Simulation summary

* LaGaSiN (P4/nmm): optB88-vdW volume 18.1 Å³/atom
* Y₂Ag₃AuIn₂ (P4̄m2): PET-MAD-S 1.6 (machine-learned potential) volume 21.1 Å³/atom
* In3GaAs3Sb (Cm): SevenNet-0 (machine-learned potential) volume 29.7 Å³/atom
* BeZnS2 (Pmc21): PBEsol volume 16.6 Å³/atom
* Ti3ReNi2 (P4/mmm), +1.5% uniaxial strain along [100]: r2SCAN+rVV10 volume 13.9 Å³/atom
* Hf4RhIn (P4/mmm): vdW-DF2 volume 21.9 Å³/atom
* AgZr (P3̄m1): AM05 volume 19.4 Å³/atom; vs experiment: AgZr (P4/nmm): volume = 19.85 Å³/atom (diffraction)
* HfTiMnAu (P4mm): OFR2 volume 15.9 Å³/atom
* Mg2Hg4Se5S (Cm): HSE06 volume 27.7 Å³/atom
* MnAlF₅ (Immm): r2SCAN+rVV10 volume 12.0 Å³/atom; vs experiment: MnAlF5 (Cmcm): volume = 12.03 Å³/atom (diffraction)
* Ti₂InN (R3̄m): PBEsol volume 14.1 Å³/atom
* yttrium dicarbide (YC₂) (C2/m): r2SCAN+SOC volume 13.2 Å³/atom; vs experiment: YC2 (I4/mmm): volume = 13.95 Å³/atom (diffraction)